LaSnI₅ [No. 63] was studied in G0W0@r2SCAN (with r2SCAN's spin-orbit coupling added), where its calculated least direct gap by G0W0 with spin-orbit coupling equals 2.11 eV and its calculated excess of the least direct gap over the band gap by G0W0 with spin-orbit coupling equals 0.70 eV.

AcPd2Pb [Fm-3m] was studied in DFT-r2SCAN, where its volume equals 23.7 Å³/atom.

Within DFT-r2SCAN, SrAg₂H [No. 187] is found to have a volume of 20.1 Å³/atom.

CsSb4F13 [C2] was studied in DFT-r2SCAN, where its energy of formation equals -2.59 eV/atom.

Sc₂O₂S [No. 194] was studied in r2SCAN+rVV10, where its net moment equals 0.00 μB/atom.

RbLu₂F₇ [No. 66] was studied in DFT-r2SCAN, where its electronic permittivity equals 2.15, its lowest optical vibration at Γ equals -46 cm⁻¹ and its highest vibration at Γ, with the longitudinal shift equals 573 cm⁻¹.

Na₃AsSe₄ [No. 217] was studied in HSE06 with spin-orbit coupling, where its calculated band gap equals 1.38 eV.

Sr2Pd2Al [Fdd2] was studied in DFT-r2SCAN, where its energy of formation equals -0.69 eV/atom.

RuAsP [P21/c] was studied in r2SCAN+rVV10, where its volume equals 15.6 Å³/atom.

Within r2SCAN+rVV10, KSnCl₃ [No. 62] is found to have a net moment of 0.00 μB/atom.

Within DFT-r2SCAN, SrTaN2 [P63/mmc] is found to have an energy of formation of -1.21 eV/atom.

Within r2SCAN+rVV10, NaNbO₃ [No. 160] is found to have a volume of 12.4 Å³/atom. In the lab, NaNbO3 (Pbcm) shows a volume of 11.89 Å³/atom (diffraction).